| compound | symmetry | system | experiment | theory | result |
|---|---|---|---|---|---|
| NiInO$_3$ | Pnma | - | - | r2SCAN | calculated E$_g$ 0.0 eV |
| CaY$_4$Sb$_4$Te | I4/m | - | - | r2SCAN | ρ$_{calc}$ 5.51 g/cc; energy relative to the most stable decomposition products 39 meV/atom; E$_{coh}$ per atom 4.57 eV/atom; electronic DOS g(E$_F$) 0.07 per eV per atom |
| (331) RhCuAl$_2$ surface | Fm-3m | - | - | r2SCAN | surface formation energy 1.6 J m-2 |
| CdZnSi$_2$As$_4$ | I-42m | - | - | HSEsol | calculated direct band gap 0.60 eV; calculated band gap with SOC 0.49 eV; ρ$_{calc}$ 4.99 g/cc; energy relative to the most stable decomposition products 79 meV/atom |
| Ba$_5$Sr$_2$O$_5$(O$_2$)$_2$ | I4/mmm | - | - | r2SCAN | net magnetic moment μ 0.0 μ_B/atom |
| ScSBr | Pmmn | - | - | DD-RSH-CAM with spin-orbit coupling | calculated E$_g$^dir − E$_g$ (DD-RSH-CAM) 0.02 eV |
| (10-10) La$_3$Mg$_3$Ni$_2$Cu surface | P-62m | no spin | - | r2SCAN | surface formation energy 0.9 J m-2 |
| Sr2Fe2O5 | Ima2 | - | Sr2Fe2O5 (Ima2): band gap = 2.0 eV (film, optical transmission edge) | HSE06 | calculated direct band gap 3.29 eV |